DFT results

formula	space group	case	theory	formation energy [eV/atom]	experiment
Rb4NaLu3Ta2O12	C2	-	r2SCANh	-2.94	-
Sc2GaAl5	I4/mmm	-	r2SCAN meta-GGA	-0.49	-
cubic TmH2	No. 225	-	r2SCAN meta-GGA	-0.80	formation enthalpy -224 kJ/mol
monoclinic SbTeI	No. 12	-	r2SCAN+rVV10	-0.26	formation enthalpy -55.9 kJ/mol (at 298 K, by electromotive force measurements)
orthorhombic RbVTeO6	No. 46	-	r2SCAN+U	-1.87	-
tetragonal LiYVWO6	No. 86	-	r2SCAN+U	-2.73	-
tetragonal ScMgNiGa2Al10	No. 99	-	r2SCAN meta-GGA	-0.23	-
cubic YTc2	No. 198	spin polarization neglected	r2SCAN meta-GGA	-0.14	-